AgVP2Se6 (C2): theory against experiment

Volume
- calculated, rev-vdW-DF2: 23.23 Å³/atom
- calculated, r2SCAN+rVV10: 23.52 Å³/atom
- calculated, DFT-PBE: 27.14 Å³/atom
- calculated, r2SCAN+D3(BJ): 23.14 Å³/atom
- calculated, PBE+D3(BJ): 22.47 Å³/atom
- lab: 23.35 Å³/atom (diffraction)

Net moment
- calculated, rSCAN: 0.2 μB/atom
- calculated, DFT-PBE: 0.2 μB/atom
- calculated, RPBE: 0.2 μB/atom
- calculated, r2SCAN+D3(BJ): 0.2 μB/atom
- calculated, rev-vdW-DF2: 0.2 μB/atom
- calculated, PBE+D3(BJ): 0.2 μB/atom
- calculated, DFT (LDA): 0.2 μB/atom
- calculated, HSE03: 0.2 μB/atom
- calculated, r2SCAN+rVV10: 0.2 μB/atom
- calculated, HSEsol: 0.2 μB/atom
- calculated, DFT-HSE06: 0.2 μB/atom
- lab: 0.15 μB (saturation moment per atom, isothermal magnetization)